Computed values

perturbation theory (r2SCAN) predicts that HgLi2SiTe4 [I-42m, no. 121] has an ε_∞ (AMSET input) of 7.7.

r2SCAN+U predicts that MnNiO6Sc2 [P2_1/c, no. 14] (gap: own, wavelength: 413, thickness: 200) has a computed absorption onset offset E_onset − E_g of 0.19 eV, a RI at 413 nm of 2.48 and a double refraction for 413 nm light of 0.347.

r²SCAN predicts that Ti2Mo [I4/mmm] has an atomic volume of 16.5 Å3/atom.

r²SCAN predicts that LiMg3Pb2 [Ibam] has a formation energy of -0.18 eV/atom.

HSE06 predicts that Bi2LaLi3 [P-3m1, no. 164] has a highest Γ-point phonon frequency without LO–TO splitting (HSE06) of 352 1/cm, a band strength A of the most intense infrared absorption with the HSE06 hybrid functional of 1056 km/mol per formula unit, a volume-normalized sum of all IR mode intensities calculated with HSE06 of 16.93 km/mol per Å³, a HSE06 intensity of the strongest IR band as a share of the total IR intensity of 43 % and a ν (strongest IR line, HSE06) of 183 1/cm.

G0W0 with spin-orbit coupling predicts that PbSc2Te4 [Pnma, no. 62] has a computed band gap of 1.18 eV.

r²SCAN gives C2GaZr4 [Cmcm, no. 63] an intrinsic resistivity at 300 K of 38.1 μΩ-cm.

strained cells' stresses (r2SCAN+rVV10) gives I4SnSr [C2/m, no. 12] a longitudinal modulus C_L as entered in AMSET of 22 GPa.

a fit to the RPA's screening (on r2SCAN's bands) predicts that AsBr2Rb5S4 [Amm2, no. 38] has a screening parameter μ of 1.17 Å⁻¹.

AMSET without the carriers' screening of phonons (r2SCAN's bands fitted to HSE06's, with spin-orbit coupling) gives K2TeSe3 [P21/c] a ratio of POP to total scattering rate for electrons in the pristine crystal at T = 900 K of 93 %, a ratio of the maximum n-type power factor along the best axis to the worst-axis power factor at the same carrier concentration (AMSET, 900 K) of 27.2, an AMSET-calculated best-axis power factor (PF) at 900 K, maximized over electron concentration of 6.6 μW/(cm K²), an n-type electrical conductivity from AMSET at a carrier density of 10¹⁹ cm⁻³ and T = 900 K of 2 S/cm and a μ_n from AMSET at 900 K and 10¹⁹ electrons/cm³ of 1 cm² V⁻¹ s⁻¹.

Experimentally, CaO4W (I41/a) has a thermal conductivity of 4.6 W/(m K) (single crystal). r²SCAN predicts that CaO4W [I4_1/a, no. 88] has a lattice contribution to the thermal conductivity along a at room temperature (Boltzmann transport, r2SCAN functional) of 2.92 W/(m K), a BTE-calculated b-direction phonon thermal conductivity κ_ph at room temperature in r2SCAN of 2.92 W/(m K), a lattice thermal conductivity along the c axis at room temperature (BTE, r2SCAN) of 2.66 W/(m K), a mean free path above which phonons carry half of the heat at room temperature (Boltzmann transport, r²SCAN) of 11.4 nm, an average lattice thermal conductivity κ_L at room temperature without isotope scattering (Boltzmann transport equation, r2SCAN) of 2.84 W/(m K) and a fractional four-phonon contribution to the inverse lifetime of heat-carrying phonons at room temperature from Boltzmann transport theory at the r2SCAN level of 5.1 %.

r2SCAN+rVV10 gives beta-GeN2Sr2 a bulk modulus B_0 of 70 GPa.

In experiments on Mg0.25Zn0.75O (alloy, wurtzite, P63mc), the band gap is 3.8 eV (film, 300 K, optical absorption). DD-r2SCANH with spin-orbit coupling predicts that MgZn3O4 [Pm-3m] has a computed band gap of 4.11 eV.

r2SCAN+U gives alpha-MnO2 a total magnetic moment per atom of 0.00 μB/atom.

r²SCAN predicts that Sc4Pt3Ga [R-3m] has a ρ_calc of 9.62 g/cm^3, a formation energy ΔE_cp relative to the most competing phases of 28 meV atom⁻¹, an atomization energy per atom of 5.65 eV/atom and a D(E_F) of 0.52 per eV per atom.

r²SCAN gives AlC3Ta4 [P6_3/mmc, no. 194] an rms electron velocity at the Fermi level of 4.20 10⁵ m/s, an ω_p (E ∥ a) of 3.73 eV, a plasma frequency for light polarized along b of 3.73 eV and a c-axis plasma frequency of 3.19 eV.

r2SCAN+DMFT at 600 K with no U on the anions predicts that CuO2Ti4 [C2/m, no. 12] (double counting: following, bands: r2scan, kelvin: 600, wavelength: 5000) has a computed paramagnetic-state gap in the dynamical mean-field theory calculation of optical properties of 0.0 eV, a DMFT-calculated reflectivity R at λ = 5000 nm of 80 %, an optical absorption coefficient α at λ = 5000 nm (DMFT) of 22.3 per μm, a ratio of DMFT to DFT optical spectral weight up to 0.5 eV of 98 %, a solar-weighted absorptance of a smooth, flat surface from dynamical mean-field theory of 44 % and a visible light transmittance of a 10 nm metal film (DMFT) of 23 %.

HSE06 predicts that O9Sb4Zn [P2/c, no. 13] has an atomic volume of 13.2 Å3/atom.

When Pt2Si (I4/mmm) is measured, the volume is 15.49 Å³/atom (diffraction). r²SCAN predicts that tetragonal Pt2Si has an atomic volume of 15.5 Å3/atom.

r2SCAN+rVV10 gives the In4Sb3Se (111) surface [I-42m, no. 121] a surface energy γ of 0.41 J/m².

r2SCAN with the coupling to phonons predicts that GeSc3Se2 [Immm, no. 71] has a Sommerfeld coefficient γ (r2SCAN, SOC-corrected where applicable) of 5.44 mJ/(mol K²).

r2SCAN+rVV10 gives Cs6HfS4 [P6_3mc, no. 186] a max. atomic moment of 0.05 μB, a μ_0M_s of 0.00 T and an abs(P(E_F)) of 0.00 %.

r2SCAN+rVV10 predicts that the CoO3Tm (100) surface [Pnma, no. 62] (no spin) has a surface energy γ of 2.24 J/m².

a fit to the RPA's screening (on r2SCAN's bands) predicts that Ag2SeSiTe2 [Cmc2_1, no. 36] has a screening parameter μ of 1.19 Å⁻¹.